Computed values

According to PBE, InAs (+1% biaxial strain in the (110) plane) (remark: without LO-TO splitting) has a highest Γ-point phonon frequency of 198 cm^-1. Experimentally, unstrained InAs (F-43m) has a highest zone-centre phonon of 216.3 cm⁻¹ (Raman line scan).
According to PET-OMat-S (machine-learned potential), PdCo2Fe (P-6m2) (remark: without LO-TO splitting) has a highest Γ-point phonon frequency of 259 cm^-1.
According to PBEsol, CuPt-ordered InGaAs2 (remark: without LO-TO splitting) has a highest Γ-point phonon frequency of 246 cm^-1.
At the PET-MAD-S 1.6 (machine-learned potential) level, HfS2 (Pa-3) (remark: without LO-TO splitting) shows a highest Γ-point phonon frequency of 367 cm^-1. Measurements on HfS2 (1T, P-3m1) find a highest zone-centre phonon of 340.2 cm⁻¹ (300 K, Raman scattering).
According to PET-OMat-S (machine-learned potential), Ti2AlAs3 (P-6m2) (remark: without LO-TO splitting) has a highest Γ-point phonon frequency of 280 cm^-1.
At the PBEsol level, GaAlIn2Sb3As (Cm) (remark: without LO-TO splitting) shows a highest Γ-point phonon frequency of 322 cm^-1.
At the AM05 level, V2Ta Laves phase (Fd-3m) (remark: without LO-TO splitting) shows a highest Γ-point phonon frequency of 376 cm^-1.
At the PBEsol level, MgZnO2 (P4/mmm) (+1.5% biaxial strain in the (001) plane) (remark: without LO-TO splitting) shows a highest Γ-point phonon frequency of 517 cm^-1.
According to PET-OMAD-S (machine-learned potential), γ-CuBr (+3% biaxial strain in the (001) plane) (remark: without LO-TO splitting) has a highest Γ-point phonon frequency of 143 cm^-1. Experimentally, unstrained CuBr (F-43m) has a highest zone-centre phonon of 138 cm⁻¹ (single crystal, 80 K, Raman).
At the PET-OMat-S+D3(BJ) (machine-learned potential) level, As2Se3 (C2/m) (+2% biaxial strain in the (100) plane) (remark: without LO-TO splitting) shows a highest Γ-point phonon frequency of 240 cm^-1.
At the MACE-MPA-0 (machine-learned potential) level, cubic BaF2 (Fm-3m) (-3% biaxial strain in the (110) plane) (remark: without LO-TO splitting) shows a highest Γ-point phonon frequency of 261 cm^-1. As measured, unstrained BaF2 (fluorite, Fm-3m) has a highest zone-centre phonon of 240.9 cm⁻¹ (single crystal, 300 K, Raman spectroscopy).
At the PBEsol level, Al4PAs3 (P-43m) (-1% uniaxial strain along [001]) (remark: without LO-TO splitting) shows a highest Γ-point phonon frequency of 397 cm^-1.
At the PET-MAD-S 1.6 (machine-learned potential) level, GeBi2Te4 (I-4m2) (remark: without LO-TO splitting) shows a highest Γ-point phonon frequency of 111 cm^-1. In experiments on GeBi2Te4 (R-3m), the highest zone-centre phonon is 159.8 cm⁻¹ (single crystal, 4 K, Raman scattering).
At the MACE-MPA-0 (machine-learned potential) level, ZnCdAl4O8 (F-43m) (remark: without LO-TO splitting) shows a highest Γ-point phonon frequency of 787 cm^-1.
According to PET-OMat-S (machine-learned potential), ZrTlAlAs2 (P-4m2) (remark: without LO-TO splitting) has a highest Γ-point phonon frequency of 281 cm^-1.
According to PBE, VGaC2 (P6_3mc) (remark: without LO-TO splitting) has a highest Γ-point phonon frequency of 824 cm^-1.
At the PBE level, Zr2NbV2Re (C2/m) (remark: without LO-TO splitting) shows a highest Γ-point phonon frequency of 317 cm^-1.
At the SevenNet-l3i5 (machine-learned potential) level, PtAgCuAl (Pmmm) (remark: without LO-TO splitting) shows a highest Γ-point phonon frequency of 235 cm^-1.
According to PBEsol, zinc-blende ZnS (+1.2% shear strain between [001] and [110]) (remark: without LO-TO splitting) has a highest Γ-point phonon frequency of 280 cm^-1. Experiment gives unstrained ZnS (F-43m) a highest zone-centre phonon of 277 cm⁻¹ (Raman scattering at room temperature).
According to PET-OMAD-S (machine-learned potential), 6H-Ta2Ba4O9 (P6_3/m) (remark: without LO-TO splitting) has a highest Γ-point phonon frequency of 778 cm^-1.
At the r²SCAN level, NbC (Fm-3m) (on the lattice of ZrC) (remark: without LO-TO splitting) shows a highest Γ-point phonon frequency of 340 cm^-1. As measured, unstrained NbC (Fm-3m) has a zone-centre TO phonon of 17 THz, or 567 cm⁻¹ (zone-centre optical mode, TO and LO not distinguished).
According to SevenNet-0 (machine-learned potential), AlLaSc2O6 (R3) (remark: without LO-TO splitting) has a highest Γ-point phonon frequency of 658 cm^-1.
According to PET-OMAD-S (machine-learned potential), SbNbTe4 (Imma) (remark: without LO-TO splitting) has a highest Γ-point phonon frequency of 214 cm^-1.
According to PBE, In2CdSe4 (Fd-3m) (on the lattice of CdIn2S4) (remark: without LO-TO splitting) has a highest Γ-point phonon frequency of 263 cm^-1.